DFT results

We ran rVV10 on hafnium titanium telluride (HfTi2Te6) in P-31m, #162 and found that its elastic constant C33 is 45.51 GPa, its elastic constant C44 is 14.79 GPa and its Poisson's ratio (Hill average) is 0.254.

When GaAsO4 in C222_1, #20 is calculated with LDA, the volume is 14 Å³ per atom. As measured, GaAsO4 (P3121) has a volume of 13.63 Å³/atom (293 K, diffraction).

We ran HSE06 on the Hg-Ni compound HgNi in Pm-3m, #221 (remark: without LO-TO splitting) and found that its highest zone-center phonon frequency is 178 cm⁻¹.

We ran MACE-MPA-0 (machine-learned potential) on ruthenium silicide (RuSi) in Pnma, #62 (fixed NiSi cell) (remark: without LO-TO splitting) and found that its highest zone-center phonon frequency is 470 cm⁻¹.

When Hf3TaC2N2 in P4/mmm is calculated with PBEsol, the lowest optical phonon at the zone centre (negative if imaginary) is 109.6 cm⁻¹, the resistivity from phonons at 300 K (in the basal plane) is 18.40 μΩ cm, the resistivity from phonons at 300 K (along c) is 20.12 μΩ cm, the electron-phonon coupling constant λ is 0.685 and the electrons' mean free path at 300 K is 5.385 nm.

When ScPd2Zn in P4/mmm is calculated with HSE06 (remark: without LO-TO splitting), the highest zone-center phonon frequency is 226 cm⁻¹.

When PtZrS2Te2 in P3m1, #156 is calculated with rev-vdW-DF2, the elastic constant C44 is 8.04 GPa and the Poisson's ratio (Hill average) is 0.280.

When lithium indium fluoride (LiIn4F5) in I4/m, #87 is calculated with r2SCAN, the density is 5.585 g/cm³, the mean distance to the nearest neighbour is 2.220 Å, the lattice constant a is 9.164 Å, the lattice constant c is 3.974 Å and the mean distance from the In site to its 6 nearest neighbours is 2.738 Å.